{"compound": "Sc2GaAlN4", "space_group": "C2/m", "system": "(010) surface, 6.1 Å film", "method": "DFT-LDA", "EA [eV]": 2.87}
{"compound": "Ta3VCr2Co2", "space_group": "I4mm", "method": "HSE06 hybrid DFT", "remark": "doubtful: it includes the strain energy of another functional's geometry", "E_form [eV per atom]": 0.27}
{"compound": "InAl2As3", "space_group": "P1", "system": "neutral As vacancy (site 4 of 6), cell size N_atoms = 24", "method": "HSE06 hybrid DFT", "calculated largest gap near E_F [eV]": 0.208, "calculated energy separation between the highest filled and lowest empty states [eV]": 0.000}
{"compound": "YFe4Ni8", "space_group": "C2/m", "method": "N12", "near-Fermi-level density of states (DOS, window half-width ≈ 0.4 eV) [states/eV per atom]": 1.137, "spin polarisation of the electronic states near the Fermi level [%]": -51.16, "largest atomic spin magnetic moment [Bohr magnetons]": 2.382}
{"compound": "MnCo2Sn3", "space_group": "Cmmm", "method": "rMS-RPBEl", "magnetic moment per atom [μB per atom]": 0.65}
{"compound": "Pd2Sn", "space_group": "P-62m", "system": "Pb substituting for Sn (11-fold site), 11.1% Pb", "method": "DFT (PBEsol)", "remark": "doubtful", "near-Fermi-level density of states (DOS, window half-width ≈ 0.4 eV) [states/eV per atom]": 0.309}
{"compound": "Li3AcBi2", "space_group": "P-3m1", "system": "(11-20) surface, 9.5 Å film", "method": "optPBE-vdW", "EA [eV]": 3.21}
{"compound": "TaNb2Si6", "space_group": "C222", "method": "HSE06 hybrid DFT", "near-Fermi-level density of states (DOS, window half-width ≈ 0.4 eV) [states/eV per atom]": 0.246}
{"compound": "ordered Hf0.25Zr1.75O", "space_group": "Cm", "method": "r2SCAN+rVV10", "near-Fermi-level density of states (DOS, window half-width ≈ 0.4 eV) [states/eV per atom]": 0.431, "formation energy referenced to the Pnnm phases of Zr2O and Hf2O [meV atom⁻¹]": 0.974}
{"compound": "La6GaSb2", "system": "(10-10) film, about 15 Å thick (on the ordered crystal's own axes), with Ce for the outermost La", "method": "DFT (PBEsol)", "magnetic moment per atom [μB per atom]": 0.32}
{"compound": "GeC", "space_group": "P42/mnm", "method": "GFN1-xTB (tight binding)", "C33 [GPa]": 326.4, "C44 [GPa]": 89.45, "Poisson's ratio from the Hill-averaged bulk and shear moduli": 0.255, "H_V (empirical estimate) [GPa]": 13.47, "longitudinal wave velocity of the polycrystalline aggregate [km s⁻¹]": 7.112, "transverse elastic wave velocity in the polycrystal [km s⁻¹]": 4.081}
{"compound": "VTeSe4", "system": "ultrathin sheet", "method": "SCAN+rVV10", "EA [eV]": 4.96}
{"compound": "Eu", "space_group": "P63/mmc", "system": "(11-20) facet, 11.4 Å thin film", "method": "HSE06 hybrid DFT", "E_vac − E_F [eV]": 2.69, "lab value": "Eu (bcc, Im-3m): work function 2.5 eV"}
{"compound": "BaBiO3", "space_group": "P-1", "system": "substitutional Sn impurity at the Bi site (site 2 of 2), 1-in-6 replacement", "method": "DFT-LDA", "near-Fermi-level density of states (DOS, window half-width ≈ 0.4 eV) [states/eV per atom]": 0.129}
{"compound": "Zr4Te3Se", "space_group": "Pm", "method": "r2SCAN meta-GGA", "near-Fermi-level density of states (DOS, window half-width ≈ 0.4 eV) [states/eV per atom]": 0.420, "shear modulus (VRH average) [GPa]": 50.34, "modulus of elasticity (Hill average) [GPa]": 128.0, "Γ-point frequency of the computational cell's topmost phonon branch [cm^-1]": 219.7, "Poisson's ratio from the Hill-averaged bulk and shear moduli": 0.272, "longitudinal wave velocity of the polycrystalline aggregate [km s⁻¹]": 4.718}
{"compound": "Al3As2Sb", "space_group": "P1", "method": "DFT-LDA", "calculated largest gap near E_F [eV]": 0.944, "calculated energy separation between the highest filled and lowest empty states [eV]": 0.944}
{"compound": "TiV2", "space_group": "I4/mmm", "method": "r2SCAN meta-GGA", "volume [Å^3/atom]": 14.6}
{"compound": "BaIn2As2", "space_group": "P2/m", "method": "r2SCAN meta-GGA", "unit-cell edge length a [angstrom]": 10.37, "b-axis length [angstrom]": 4.335, "c-axis lattice parameter [angstrom]": 13.45, "lab value": "a = 10.275, b = 4.301, c = 13.332 Å (monoclinic EuGa2P2 type, single crystal, 200 K, single-crystal X-ray diffraction, on the paper's own axes)"}
{"compound": "Pt5Ni4", "space_group": "C2/m", "system": "(100) facet, 8.0 Å thin film", "method": "DFT (PBEsol)", "near-Fermi-level density of states (DOS, window half-width ≈ 0.2 eV) [states/eV per atom]": 1.658, "spin polarisation of the electronic states near the Fermi level [%]": -54.23, "largest atomic spin magnetic moment [Bohr magnetons]": 0.882}
{"compound": "ordered Mg0.5Cd0.5S0.5Se0.5", "space_group": "Pmc21", "system": "(010) facet, 14.4 Å thin film", "method": "r2SCAN+D4", "EA [eV]": 4.10}
{"compound": "ScBiSb2S6", "space_group": "Cm", "method": "DFT-LDA", "harmonic average of the effective mass of holes over crystal directions [mₑ]": 0.407}
{"compound": "La2MoO6", "space_group": "I41/acd", "system": "substitutional Na impurity at the Mo site, 1-in-4 replacement", "method": "r2SCAN meta-GGA", "calculated largest gap near E_F [eV]": 1.104, "calculated energy separation between the highest filled and lowest empty states [eV]": 0.000, "lab value": "La2MoO6 (I41/acd): optical gap 3.65 eV (at an unstated temperature, by reflection spectroscopy, on a powder)"}
{"compound": "HfZr2Ti2N5", "space_group": "I4mm", "system": "neutral Ti-on-Zr antisite (site 2 of 2), 50-atom cell, from the pure elements", "method": "DFT (PBEsol)", "formation energy [eV]": 0.03}
{"compound": "Ca2CoPt3Si4", "space_group": "P-4m2", "system": "neutral Co-on-Si antisite (site 2 of 3), 30-atom cell, from the pure elements", "method": "MACE-MPA-0 (machine-learned potential)", "formation energy [eV]": 1.05}